Computed values

With harmonic transition-state theory on r2SCAN+rVV10//rev-vdW-DF2, we obtain for splitting of CH3CH* into co-products CH3* and CH* on the (111) face of rhodium (remark: the same calculation in rev-vdW-DF2 missed its lab check on barriers; the slab's lower magnetic state isn't used) a log10 of the forward rate coefficient in s⁻¹ at 200 °C of 3.1, a log10 of the forward rate coefficient in s⁻¹ at 300 °C of 4.8, a log10 of the forward rate coefficient in s⁻¹ at 400 °C of 6.0 and a log10 of the reverse rate constant in s⁻¹ at 300 °C, per site at unit coverages of 1.6.

Calculations on gaseous Ge(SiH3)⁺ (singlet, cation of: (silyl)germanium) with ωB97X-D3(BJ) yield a Hirshfeld atomic charge of Ge of 0.78 e and a net Hirshfeld charge of the SiH3 fragment of 0.22 e.

With RPBE//rev-vdW-DF2, we obtain for the reaction RuO(EtCp)* → Ru(EtCp)* + O* on Ru(0001) (remark: this method puts whole depositions too far uphill) a surface reaction energy ΔE, each adsorbate in its own cell of -0.66 eV.

With r2SCAN with semicore states, we obtain for an O atom (bonded to 4 Zn at 1.92 to 1.99 Å) in amorphous indium gallium zinc oxide with an atomic ratio of In:Ga:Zn = 1:1:4 (pristine, quenched model 2) (remark: such values missed their lab check; a learned potential made the glass) a ¹⁷O C_Q of -0.55 MHz.

With r2SCAN+rVV10, we obtain for the etch step *NbOCl2 + *Cl → NbOCl3(g) (the Nb is an adatom, and takes Cl from the terrace) on Nb(110) with 3.3 Cl/nm² on the terrace (1.23 nm² surface cell) (remark: not checked against measurements; the initial surface has a lower form) a ΔE_rxn including desorption of the products of 5.31 eV, a ΔE_rxn before desorption of the products of 0.37 eV and a reaction energy to the adsorbed product in its lowest form found of -0.18 eV.

Calculations on an interstitial boron atom in ordered Hf0.5Zr0.5O2 [Pc] (atomically ordered alloy, minimum-energy site along the migration pathway) with GGA-PBEsol (remark: a rival form or path lies close; not checked against measurements) yield a lowest diagonal component of the elastic dipole tensor in its principal axes, for charge state -1 and a Fermi level at the valence band edge (positive if it swells the crystal) of -1.0 eV, a second-largest principal value of the elastic dipole tensor P_ij at q = -1 with the Fermi level at the valence band edge (positive sign for expansion) of 10.1 eV and a maximum eigenvalue of the elastic dipole tensor P_ij for q = -1 and E_F = E_VBM (positive = expansive) of 18.5 eV.

With RPBE, we obtain for the clean W-terminated WC(0001) surface with an adsorbed Pd_6 cluster (most favorable adsorption geometry found, cluster unreacted with the surface) (remark: the same calculation in r2SCAN+rVV10 missed its lab check; a larger cell may hold a lower, longer shape) an E_b = [n E_adatom/slab − E_cluster/slab − (n − 1) E_slab]/n of 0.05 eV, a binding energy of one atom to the rest of the adsorbed cluster, relative to an isolated adatom (positive if bound) of 0.14 eV, an E_b/n relative to isolated gas-phase atoms (positive = bound) of 3.84 eV, an energy cost of dividing into two surface-bound clusters with 4 and 2 atoms of 0.20 eV and an energy cost of dividing into two surface-bound clusters with 3 and 3 atoms of 0.21 eV.

With detailed balance with unit sticking on r2SCAN+rVV10//rev-vdW-DF2, we obtain for C2H4 adsorbed on Ni-terminated δ-Ni2Si(100) (axes b < a < c) (remark: the same calculation in rev-vdW-DF2 missed its lab check on binding energies) a log10 of the rate constant for desorption in s⁻¹ at 200 °C of 0.4, a log10 of the rate constant for desorption in s⁻¹ at 300 °C of 3.1 and a log10 of the rate constant for desorption in s⁻¹ at 400 °C of 4.9.

With ωB97M-V//ωB97X-D3(BJ), we obtain for the appearance of Cl⁺ from gaseous RhCl(OH) under electron impact (co-products: Rh(OH) + 2 e⁻) (remark: not checked against measurements) a reaction threshold energy from thermochemistry at 0 K of 16.41 eV.

Calculations on an intrinsic (111) stacking fault in compositionally disordered zinc-blende Cd0.5Zn0.5Te (no segregation) with r²SCAN yield a fault-normal expansion of 0.023 angstrom.

With ωB97M-V/SMD//B3LYP-D4, we obtain for the 3rd TS of Ga-As scission in GaAs wet etching (etchant HCl, water solvent, cluster model GaCl2(H2O)-AsH2) (3 further explicit waters, etchant at 1 mol/L, its parts already together, a path on which the metal first binds the new group; at this point: Ga-As breaks) a Ga-As Wiberg bond order (bond to the leaving group) of 0.32, an intrinsic atomic orbital (IAO) charge on the Ga center of 0.80 e and an IAO charge on the leaving As of 0.23 e.

With HSE06 on r2SCAN geometries, we obtain for a Ga atom (bonded to 4 O; 2.47 Å from the defect) at an O vacancy holding two H (charge 0; as two H on metals; the missing O was bonded to 1 In, 1 Ga and 2 Zn; nearest metals In at 1.9 Å, Ga at 2.0 Å, Zn at 2.1 Å, Zn at 2.2 Å and Zn at 3.6 Å) in amorphous In-Ga-Zn oxide (In:Ga:Zn = 2:1:1) (remark: such values missed their lab check; a learned potential made the glass) a C_Q(⁷¹Ga) of 13.5 MHz.

Calculations on Sb-doped InGaZnO4 (R3m, 11.1% of Ga sites substituted, 1.4×10²¹ cm⁻³) (Ga and Zn on separate crystal planes, periodically arranged neutral dopants, cell fixed to the undoped r2SCAN one, spin-orbit interaction omitted) with TASK on r2SCAN geometries (remark: not checked against measurements) yield a ΔE_VBM (doped minus undoped, host cores aligned) of 0.011 eV, a remaining spectral weight at the top of the valence band of 98 % and a Sb contribution to the valence band maximum of 0.1 %.

With B2GP-PLYP-D3(BJ)//ωB97X-D3(BJ), we obtain for the TiCl3⁺ + OH⁻ channel in the electron-impact ion-pair dissociation of gas-phase TiCl3(OH) (remark: not checked against measurements) a reaction threshold energy from thermochemistry at 0 K of 11.53 eV.

Calculations on Ga2NiCa [Cmcm] (setting with a shortest and b longest) with r²SCAN yield a unit-cell edge length a of 4.009 angstrom, a cell length b of 10.398 angstrom and a unit-cell parameter c of 6.896 angstrom. When Ga2NiCa (Cmcm) is measured, a = 4.058, b = 10.364, c = 6.959 Å (293 K, diffraction, on the paper's own axes).

With DD-PBE0 on HSE06 geometries, we obtain for Ti on Sn's site in rutile SnO2 [P42/mnm] (charge +1, spin 1/2, about C2v symmetry, nucleus: Sn with 6 O at 2.05 to 2.10 Å, 4.76 Å from the atom with the most spin) (remark: the isotropic part lacks core polarization) a ¹¹⁹Sn isotropic hyperfine parameter of 10.7 MHz and an anisotropic part (A∥ − a)/2 of the ¹¹⁹Sn hyperfine interaction of 0.40 MHz.

With LAK on r2SCAN geometries, we obtain for an O atom (bonded to 2 In and 1 Ga; 3.50 Å from the defect) at interstitial H (charge -1; as a hydroxyl; nearest metals Zn at 2.3 Å, Ga at 2.3 Å, Ga at 2.5 Å, Ga at 2.6 Å and Zn at 2.9 Å) in amorphous InGaZnO4 (remark: such values missed their lab check; a learned potential made the glass; it may ionize in a larger cell; metals trap two of the electrons, and in HSE06 such forms are almost never as stable as charge +1) a ¹⁷O C_Q of 3.93 MHz.

Calculations on the gas-phase protolysis Pt(CH3)2(cod) + HCOOH → Pt(HCOO)(CH3)(cod) + CH4 (cod: 1,5-cyclooctadiene) with PBE0-D3(BJ)//ωB97X-D3(BJ) (remark: the same calculation in ωB97M-V missed its lab check on transition metals' reaction enthalpies) yield a ΔH_rxn at 298 K of -62.8 kJ mol⁻¹.

With LAK, we obtain for Ga3Pt5 [Cmmm] (r²SCAN meta-GGA geometry, axes labelled b, a, c from longest to shortest) (remark: the lattice has imaginary phonons at 295 K in one or more functionals) a Sharvin conductance per unit area through the (111) plane of 0.528 ×10¹⁵ S/m².

Calculations on the band of the Si-O stretch of O bonded to Hf and Si (mixed with the bend of OH bonded to Hf and Si; one mode per cell) at the reacting site after the step O-HfCl3* + N2H4 → O-HfCl2(NHNH2)* + HCl (earlier: HfCl4 binds at O-H and loses Cl as HCl) on alpha-cristobalite SiO2 (101) surface carrying 4.9 × 10¹⁴ single silanols/cm² (cell area 1.6 nm²) with rev-vdW-DF2 (remark: not checked against measurements; the product may have lower forms) yield an infrared intensity I_⊥ (per cell, field perpendicular to the surface plane) of 150 km/mol.

Calculations on polar orthorhombic (space group No. 29) Hf0.5Zr0.5O2 co-substituted with La (6.25% of cation sites) and Y (6.25% of cation sites) plus compensating O-site vacancies (3.12% of O sites) (σ = 0, Hf14Zr14La2Y2O62 SQS (one configuration), homogeneous P reversal through Pbcm, O anions traversing the metal planes) with r2SCAN+rVV10 (remark: not checked against measurements) yield an activation barrier for ferroelectric switching of 157.7 meV per formula unit, an energy difference between the reversed and initial states at fixed dopant positions of 36.7 meV per formula unit and a ½ΔP on switching, c-axis component of 70.2 μC/cm2.

Calculations on a substitutional tin atom neighboring a substitutional sulfur atom in diamond cubic silicon [Fd-3m] (net magnetization 0 μB (q = +2), 1 μB (q = +1)) with r²SCAN yield a total mass-weighted distortion ΔQ (+2/+1) of 0.68 amu^½ Å and a maximum displacement of any atom between the q = +2 and q = +1 geometries of 0.04 angstrom.

With PBEsol on HSE06 geometries, we obtain for the gallium vacancy neighboring fluorine on the oxygen site in β-gallium oxide [C2/m] (charge state +1, S = 3/2, at the Ga site coordinated by 4 O (average distance 1.84 Å) and the O site coordinated by 3 Ga (average distance 1.91 Å), approximately Cs symmetry) (remark: the ground state is unsure) a net unpaired spin on all fluorine atoms combined of 0.00 electrons, a net unpaired spin on all gallium atoms combined of -0.04 electrons and a net unpaired spin on all oxygen atoms combined of 3.04 electrons.

Calculations on SiH3Cl adsorbed on Si-terminated ZrSi2(021) (axes c < a < b) with detailed balance with unit sticking on optB88-vdW//rev-vdW-DF2 (remark: the same calculation in rev-vdW-DF2 missed its lab check on binding energies) yield a log10 of the rate constant for desorption in s⁻¹ at 200 °C of 10.8, a log10 of the rate constant for desorption in s⁻¹ at 300 °C of 11.6 and a log10 of the rate constant for desorption in s⁻¹ at 400 °C of 12.1.